First-principles data

With GGA-PBE, we obtain for an aluminum dopant on a chromium site in trigonal HfZrCrN3 (space group P3m1, no. 156) (1 in 6) an a-axis lattice constant of 3.167 Å, a cell length c of 7.508 Å, a ⟨dNN⟩ (dopant site, 6-fold coordination) of 2.087 Å and a relative variation of the volume per atom of 0.069 %. Calculations on a two-dimensional structure of monoclinic LiBiBr4 (space group C2/m, no. 12) (1 layer) with r²SCAN yield an electron affinity (EA) of 4.37 eV. With GGA-PBEsol, we obtain for a zinc dopant on a copper site in orthorhombic CsCuO2 (space group Cmcm, no. 63) (12.5% Zn) an a-axis lattice constant of 5.236 Å, a b-axis length of 12.04 Å, a cell length c of 5.486 Å, a ⟨dNN⟩ (dopant site, 4-fold coordination) of 1.903 Å and a relative variation of the volume per atom of 0.669 %. Calculations on orthorhombic WAlSb (space group Fmm2, no. 42) with GGA-PBE yield a volume of 17.4 Å³/atom. Calculations on trigonal CdHgBe2S4 (space group P3m1, no. 156) with GGA-PBE yield a calculated E_gap of 0.87 eV. Calculations on the (11-20) facet of rhombohedral MgInAlO4 (space group R3m, no. 160) (6.6 Å film) with GGA-PBEsol yield a surface energy of 1.28 J m-2. With revPBE, we obtain for the (10-10) facet of NiAs-type CrTe (space group P63/mmc, no. 194) (7.0 Å film) a density of electronic states g(E) within roughly 0.2 eV on either side of the Fermi level of 0.383 states/eV per atom, a spin polarization near the Fermi level of 27.12 % and a maximum local spin moment of 4.044 μ_B. Experimentally, NbN (P63/mmc) has a volume of 10.55 Å³/atom (diffraction). With SevenNet-l3i5 (machine-learned potential), we obtain for δ′-NbN a volume of 11.0 Å³/atom. Calculations on the (0 1 0) facet of monoclinic BaSe2 (space group C2/c, no. 15) (9.6 Å film) with r²SCAN yield an ionisation energy of 4.46 eV. Calculations on the (010) surface of PdBiSb (space group P-1) (10.9 Å film) with DFT-LDA yield a work function of 4.48 eV. Calculations on the (1 0 0) facet of tetragonal Bi2O2S (space group I4/mmm, no. 139) (5.7 Å film) with PBE+D3(BJ) yield a work function of 4.29 eV. With PBE+U, we obtain for a neutral fluorine-site vacancy (site 2 of 2) in tetragonal Li2MnF6 (space group P42/mnm, no. 136) (36-atom cell) a net spin magnetic moment per cell of 13 μ_B and a maximum local spin moment of 3.724 μ_B.